DFT results

DFT (PBEsol) run on B4 zinc oxide, +2% uniaxial strain along [0001] finished: computed minimum direct band gap = 0.632 eV; vs experiment: unstrained ZnO (wurtzite, P63mc): band gap = 3.2 eV
TPSS run on AlBN2 (P-4m2) (remark: doubtful: the cell and its end members may not have kept one structure) finished: BN–AlN mixing energy (F-43m endmembers as reference) = 334.8 meV/atom
DFT (PBEsol) run on Ge2PbSi (P-4m2, No. 115) finished: volumetric mass density = 6.111 g cm⁻³, mean nearest-neighbor separation = 2.508 Å, lattice constant a = 4.146 Å, c-axis lattice parameter = 6.014 Å, average distance from the Pb site to its 4 nearest neighbors = 2.681 Å
DFT (PBEsol) run on alpha-zirconium, +1% biaxial strain in the (0001) plane finished: lattice strain Δd/d_0 of the (0001) planes = -0.865 %
rev-vdW-DF2 run on S2TlY (R-3m, No. 166), on the lattice of TlBiS2 finished: computed E_g = 1.54 eV
PBEsol on HSE06 bands + SOC run on silica (I4_1/amd, No. 141) (remark: doubtful) finished: 300 K electron mobility averaged over x, y and z = 445.8 cm²/(V s), electron mobility perpendicular to the c axis at 300 K = 439.4 cm²/(V s), c-axis component of the electron mobility tensor at 300 K = 458.5 cm²/(V s); vs experiment: SiO2 (amorphous): electron mobility = 20 cm²/(V s) (300 K, lattice mobility); SiO2 (phase not stated): electron mobility = 20 cm²/(V s) (300 K)
DFT (PBEsol) run on BInP2 (R3m, No. 160) (remark: without LO-TO splitting) finished: highest Γ-point phonon frequency = 719 cm⁻¹
GW (G₀W₀@PBE) run on zinc-blende beryllium selenide, at 12 GPa finished: computed E_g = 3.43 eV; vs experiment: BeSe (F-43m) at ambient pressure: band gap = 4.0 eV
HSE06@PBE run on ClF3Na4 (Pm-3m, No. 221) finished: computed E_g = 7.57 eV
DFT (PBE) run on fluorite-type PtSn2 finished: mean density of states in a window of roughly ±0.2 eV centred on E_F = 0.355 states/eV per atom, Fermi velocity averaged over the Fermi surface = 9.097 10⁵ m/s
DFT (PBE) run on magnesium oxide (Fm-3m, No. 225), +2% biaxial strain in the (111) plane, other dimensions held finished: strain energy = 9.001 meV/atom, mean in-plane normal stress in the tension-positive convention = 7.145 GPa
DFT (PBEsol) run on rock-salt barium sulfide (Fm-3m, No. 225) finished: volume = 31.9 A^3/atom; vs experiment: volume = 32.58 Å³/atom (diffraction)
HSE06@PBE run on magnesium germanium nitride (R-3m, No. 166) finished: computed E_g = 3.61 eV; vs experiment: MgGeN2 (Pna21): band gap = 4.28 eV (film, optical transmittance)
GW (G₀W₀@PBE) run on cubic aluminum arsenide, at 2 GPa finished: computed E_g = 1.99 eV; vs experiment: AlAs (F-43m) at ambient pressure: band gap = 2.15 eV (300 K)
DFT (PBEsol) run on BGaPSb (P3m1, No. 156), +4.5% biaxial strain in the (0001) plane (remark: doubtful) finished: mean in-plane normal stress in the tension-positive convention = 8.623 GPa
DFT (r2SCAN) run on antiperovskite InNSc3 (Pm-3m, No. 221) finished: electrical resistivity at 300 K = 21.5 μΩ cm
DFT (PBE) run on Cu2Sc (I4/mmm, No. 139) finished: volume = 15.3 A^3/atom
DFT (PBE) run on Mo3N4Ta (P-6m2, No. 187) (remark: doubtful: it includes the strain energy of another functional's geometry) finished: formation enthalpy = -0.57 eV per atom
PET-MAD-S 1.6 (machine-learned potential) run on zinc-blende aluminum phosphide, at 6 GPa finished: Tr(κ_L)/3 at 300 K = 135.5 W/m-K, lattice thermal conductivity (κ_xx + κ_yy + κ_zz)/3 at 300 K with one isotope per element = 135.5 W/m-K; vs experiment: AlP (F-43m) at ambient pressure: thermal conductivity = 0.9 W/(cm K), or 90 W/(m K) (300 K)
DFT (PBEsol) run on MgMoN2 (P63/mmc), at 8 GPa finished: lattice constant a = 2.873 Å, c-axis lattice parameter = 10.39 Å, volumetric mass density = 6.627 g cm⁻³, mean nearest-neighbor separation = 2.100 Å, shortest center-to-vertex distance in the Mg coordination polyhedron = 2.120 Å, longest Mg bond length in the first coordination shell = 2.120 Å; vs experiment: MgMoN2 (P63/mmc) at ambient pressure: a = 2.924 Å (powder XRD)
DFT (PBEsol) run on GaHSnSr (P3m1, No. 156), +4.5% uniaxial strain along [0001] finished: G_VRH = 30.09 GPa, isotropic Young's modulus in the Voigt–Reuss–Hill (VRH) scheme = 72.04 GPa, stiffness matrix element C11 = 110.7 GPa, stiffness matrix element C12 = 30.02 GPa, stiffness matrix element C13 = 15.36 GPa
DFT-LDA run on WPt2 (Immm) finished: mean density of states in a window of roughly ±0.2 eV centred on E_F = 0.538 states/eV per atom, Fermi velocity averaged over the Fermi surface = 5.806 10⁵ m/s
PET-OMat-S (machine-learned potential) run on hexagonal delafossite copper scandium oxide finished: Tr(κ_L)/3 at 300 K = 20.62 W/m-K, basal-plane (⊥ c) lattice thermal conductivity at T = 300 K = 17.72 W/m-K, lattice thermal conductivity parallel to c (300 K) = 26.41 W/m-K, lattice thermal conductivity (κ_xx + κ_yy + κ_zz)/3 at 300 K with one isotope per element = 21.18 W/m-K
DFT-LDA run on InNa3S6Sc2 (C2/m, No. 12) finished: directionally averaged hole effective mass (harmonic mean) = 0.492 m0